Simulation summary

[r2SCAN meta-GGA] Zr8Fe2Rh (C2/m): ρλ along the worst axis = 54.7 ×10⁻¹⁶ Ω m²
[r2SCAN meta-GGA] CuRhS2 (P2_1/m): energy above the convex hull = 44 meV atom⁻¹, energy of cohesion = 4.27 eV atom⁻¹, volumetric mass density = 5.31 g/cc
[r2SCAN+rVV10] InSn3I8 (R-3m), tin-119 Mössbauer spectra: Sn Mössbauer shift δ (w.r.t. CaSnO3 or SnO2) = 4.05 mm/s, QS(Sn) = -0.06 mm/s, electric field gradient V_zz at Sn = 0.69 ×10²¹ V/m², asymmetry parameter η of the Sn EFG tensor = 0.01
[r2SCAN meta-GGA] Sr5Zn6 (Cmmm): Sr 4d partial density of states at the Fermi level per eV per Sr atom = 1.04, Zn 3d partial density of states at the Fermi level per eV per Zn atom = 0.006
[r2SCAN meta-GGA] ordered Cs0.5K0.5CdF3 (P4/mmm): average Bader volume of Cs = 31.8 Å^3, average Bader volume of K = 21.1 Å^3, average Bader volume of Cd = 13.7 Å^3, average Bader volume of F = 15.5 Å^3
[r2SCAN meta-GGA] SrFe2Ga9 (P6/mmm): Sr 4d partial density of states at the Fermi level per eV per Sr atom = 0.054, Fe 3d partial density of states at the Fermi level per eV per Fe atom = 0.32, Ga 4s partial density of states at the Fermi level per eV per Ga atom = 0.014, Ga 4p partial density of states at the Fermi level per eV per Ga atom = 0.070
[r2SCAN meta-GGA] LaNi5In (P6_3/mmc): electric field gradient V_zz at In = -2.75 ×10²¹ V/m², asymmetry parameter η of the In EFG tensor = 0.00, In quadrupolar coupling constant C_Q (absolute value) = 51.4 MHz, maximum indium nuclear quadrupole resonance (NQR) frequency = 8.57 MHz
[r2SCAN meta-GGA] PuAlSiH (P-6m2): ΔH_f = -0.52 eV atom⁻¹
[r2SCAN meta-GGA] MgMnPdAu (F-43m): elastic tensor component C11 = 131 GPa, elastic tensor component C12 = 106 GPa, elastic tensor component C44 = 71.5 GPa
[r2SCAN meta-GGA] Ba2SrMgIn2 (Pmc21): Mg quadrupolar coupling constant C_Q (absolute value) = 2.70 MHz, maximum magnesium nuclear quadrupole resonance (NQR) frequency = 0.770 MHz
[r2SCAN meta-GGA] Ba5Re3O15F (P6_3cm): hole effective mass in the ab plane = 12 m_0, m*_h,∥c = 14 m_0
[r2SCAN+rVV10] Rb2AgPbBr5 (Cmc2_1): electric field gradient V_zz at Ag = 9.21 ×10²¹ V/m², asymmetry parameter η of the Ag EFG tensor = 0.40, electric field gradient V_zz at Pb = 5.26 ×10²¹ V/m², asymmetry parameter η of the Pb EFG tensor = 0.60
[r2SCAN meta-GGA] Mn3Ga2Cr12Se24 (I-4m2): m(Ga) = 0.03 μB
[r2SCAN+rVV10] C22H12S2 (P1): V/N = 10.2 Å³/atom; vs experiment: volume = 10.47 Å³/atom (93 K, diffraction)
[r2SCAN+U+rVV10] Ti7Br16 (P2_1/c): net magnetization = 0.17 μB per atom
[r2SCAN meta-GGA] Y2MoO6 (P42/mnm): ΔH_f = -3.08 eV atom⁻¹